First-principles data

When the 151Eu Mössbauer spectrum of Eu(SO4)(OH) (space group P2_1/c) is calculated with r2SCAN, the isomer shift at Eu nuclei (EuF3 standard) is 0.6 mm/s.

We ran r2SCAN on RhPt5Zn4 (space group P4/mmm) and found that its Rh atomic magnetic moment μ(Rh) is 1.12 μB.

We ran r2SCAN on Mg3Ni2RhIn3 (space group P-62m) and found that its width of the photon-energy range with hyperbolic dispersion is 0.00 eV and its avg. Im ε_inter for λ from 800 to 2500 nm is 38.

We ran r2SCAN on CaCu12 (space group I4/mmm) and found that its ħω_p (intraband, unscreened) is 6.09 eV, its minimum Drude plasma frequency over polarization directions is 5.21 eV, its energy of the lowest plasmon mode is 7.70 eV, its plasmonic figure of merit −ε′/ε″ at 633 nm is 1.0, its solar absorptance α_s (opaque) is 25 % and its luminous transmittance of a 10 nm thick film is 35 %.

We ran r2SCAN on Ag2Au6Sn (space group C2/m) and found that its 5p-projected electron count per Sn site in the occupied bands is 2.9 and its tin 5p band centre (filled states only, Fermi level at zero) is -4.27 eV.

We ran r2SCAN on CaZnSi2 (space group Cmcm) and found that its D(E_F) is 0.26 per eV per atom.

We ran r2SCAN on Sc2Si (space group P4/nmm) and found that its electric field gradient V_zz at Si is -0.43 ×10²¹ V/m² and its Si quadrupolar asymmetry parameter η_Q is 0.00.

When LaPO4 (space group P2_1/c) is calculated with r2SCAN, the modulus of rigidity is 53.5 GPa, the E-modulus is 139 GPa, the Poisson ratio (ν) is 0.30, the density ρ is 5.03 g/cm^3, the bulk modulus (K) is 113 GPa and the Ranganathan–Ostoja-Starzewski anisotropy index is 0.58. Experiment gives LaPO4 (P21/c) a shear modulus of 52 GPa (monazite), a Young's modulus of 133 GPa (polycrystal), a Poisson's ratio of 0.28 (monazite), a density of 5.08 g/cm³ (monazite, calculated from cell) and a bulk modulus of 99 GPa (monazite).

We ran r²SCAN+rVV10 on Ag3ReBr8 (space group C222) and found that its 4d-projected electron count per Ag site in the occupied bands is 9.8, its silver 4d band centre (filled states only, Fermi level at zero) is -2.84 eV, its 5d-projected electron count per Re site in the occupied bands is 5.2, its rhenium 5d band centre (filled states only, Fermi level at zero) is -3.29 eV, its 4p-projected electron count per Br site in the occupied bands is 5.4 and its bromine 4p band centre (filled states only, Fermi level at zero) is -2.78 eV.

We ran r²SCAN+U+rVV10 shifted to the HSE06 gap on FePoBr6 (space group P-1) and found that its refractive index at 589 nm in a direction 4° from the a axis is 2.40, its principal refractive index at 589 nm approximately along b* is 2.41 and its index of refraction at 589 nm almost perpendicular to the ab-plane is 2.58.

We ran r2SCAN on Sc3Ir2Ga3 (space group P-62m) and found that its total DOS at the Fermi energy calculated with SOC is 0.48 per eV per atom.

We ran r2SCAN on AgN3O4 (space group Pbca) and found that its average Bader volume per Ag atom is 19.9 Å3, its average Bader volume per N atom is 7.6 Å3 and its average Bader volume per O atom is 13.9 Å3.

We ran r²SCAN shifted to the HSE06 gap on NaCd4P3 (space group R-3m) and found that its calculated absorption onset relative to the band gap is 0.08 eV, its optical absorption edge at 10 μm⁻¹ (direct transitions only) is 2.03 eV, its absorption coefficient at 589 nm from direct transitions is 13 per μm and its ideal solar cell efficiency for a 0.5 μm thick absorber with direct absorption only is 19.0 %.

When Cs3Ba(PO4)2 (space group C2/m) is calculated with r2SCAN, the magnetic moment is 0.1 μB/atom.

When Fr2SeBr4Cl2 (space group I4/mmm) is calculated with r²SCAN+rVV10, the CBM effective mass is 0.51 mₑ.

We ran r2SCAN on BaLaGaS4 (space group P2_1/m) and found that its band gap E_g neglecting spin-orbit coupling (r2SCAN) is 2.02 eV.

We ran r2SCAN on the 119Sn Mössbauer spectrum of Ce3Pb2Sn5 (space group Cmmm) and found that its site-averaged isomer shift δ_IS (CaSnO3 or SnO2 reference) is 2.32 mm/s.

When Mn2Br3Cl (space group C2/m) is calculated with r²SCAN+U+rVV10, the hole DOS mass m_dh is 3.3 mₑ, the effective DOS N_v (T = 300 K) is 1.5e+20 per cm³ and the energy offset ΔE to the next same-spin valence band is 0.02 eV.

We ran r2SCAN on Rh5AuZn6 (space group Immm) and found that its D(E_F) is 0.37 per eV per atom.

When VWO4 (space group P-1) is calculated with r²SCAN+U shifted to the HSE06 gap, the refractive index in the long-wavelength limit is 2.60, the ion-clamped dielectric constant is 6.78, the n(589 nm) is 2.52, the birefringence Δn at long wavelengths is 0.226, the birefringence (λ = 589 nm) is 0.581 and the optical absorption edge at 1 μm⁻¹ (direct transitions only) is 1.37 eV.

We ran r2SCAN on Mo2Mn3Fe (space group P6_3/mmc) and found that its imaginary part of the interband dielectric function at 0.5 eV is 91, its imaginary part of the interband dielectric function at 0.75 eV is 67, its imaginary part of the interband dielectric function at 1 eV is 62, its imaginary part of the interband dielectric function at 1.25 eV is 51, its imaginary part of the interband dielectric function at 1.5 eV is 42 and its imaginary part of the interband dielectric function at 2 eV is 39.

When TeSe2 (space group P2) is calculated with r²SCAN+rVV10, the hole mass 25° off the bc-plane normal is 0.24 mₑ, the hole effective mass along the b axis is 0.66 mₑ and the hole effective mass at 10° from [10−1] is 0.72 mₑ.

When ZrTiCSe (space group P-3m1) is calculated with r2SCAN, the electric field gradient V_zz at Zr is 1.41 ×10²¹ V/m², the Zr quadrupolar asymmetry parameter η_Q is 0.00, the absolute value of the nuclear quadrupole coupling constant of zirconium is 6.02 MHz, the position of the highest-frequency peak in the zirconium NQR spectrum is 1.81 MHz, the electric field gradient V_zz at Ti is 1.13 ×10²¹ V/m² and the Ti quadrupolar asymmetry parameter η_Q is 0.00.

When vacancy-ordered double perovskite Cs2TcCl6 (space group Fm-3m) is calculated with r²SCAN+rVV10, the energy offset ΔE to the next same-spin valence band is 0.07 eV.

We ran r2SCAN on Sc3MgGa12 (space group P4/mmm) and found that its electric field gradient V_zz at Mg is 0.33 ×10²¹ V/m², its Mg quadrupolar asymmetry parameter η_Q is 0.00, its absolute value of the nuclear quadrupole coupling constant of magnesium is 1.58 MHz and its position of the highest-frequency peak in the magnesium NQR spectrum is 0.474 MHz.

We ran r²SCAN+rVV10 on CsGdMgTe3 (space group Cmcm) and found that its barycentre of the filled part of the Te 5s band referenced to the valence band edge E_v is -10.09 eV, its 5p-projected electron count per Te site in the occupied bands is 4.9 and its barycentre of the filled part of the Te 5p band referenced to the valence band edge E_v is -1.55 eV.

We ran r²SCAN+SOC on LiBaScCl6 (space group P-31c) and found that its valence-band spin splitting is 0.00 meV, its linear-in-k valence-band spin-splitting parameter is 0.00 eV Å, its conduction band spin-splitting energy is 0.00 meV and its SOC-induced spin-splitting parameter α (conduction band) is 0.00 eV Å.

We ran r2SCAN on La5Co3 (space group P-1) and found that its second-order elastic constant C45 is -3.5 GPa, its second-order elastic constant C46 is 0.6 GPa and its second-order elastic constant C56 is -0.3 GPa.

We ran r2SCAN on Cr3C (space group Cmcm) and found that its Cr 3d partial density of states at the Fermi level per eV per Cr atom is 0.92 and its C 2p partial density of states at the Fermi level per eV per C atom is 0.082.

When Cs3ScBi2 (space group Ibam) is calculated with r²SCAN+rVV10, the electric field gradient V_zz at Sc is -1.86 ×10²¹ V/m², the Sc quadrupolar asymmetry parameter η_Q is 0.49, the absolute value of the nuclear quadrupole coupling constant of scandium is 9.92 MHz, the position of the highest-frequency peak in the scandium NQR spectrum is 2.07 MHz, the electric field gradient V_zz at Bi is 13.9 ×10²¹ V/m² and the Bi quadrupolar asymmetry parameter η_Q is 0.43.

When Mg2Pd5In (space group Pbam) is calculated with r2SCAN, the ħω_p (intraband, unscreened) is 4.64 eV, the minimum Drude plasma frequency over polarization directions is 4.49 eV, the plasmonic figure of merit −ε′/ε″ at 633 nm is 0.59, the solar absorptance α_s (opaque) is 35 %, the luminous transmittance of a 10 nm thick film is 25 % and the width of the photon-energy range with hyperbolic dispersion is 0.00 eV.

When BaSb(PO4)2 (space group P-3) is calculated with r2SCAN, the mean Sb spin moment together with the spin it induces in its surroundings is 1 μB.